Cu3Mg(OH)6Cl2 (P-3m1); DFT-LDA; atomic volume 10.0 A^3/atom; vs experiment: volume = 10.88 Å³/atom (293 K, diffraction)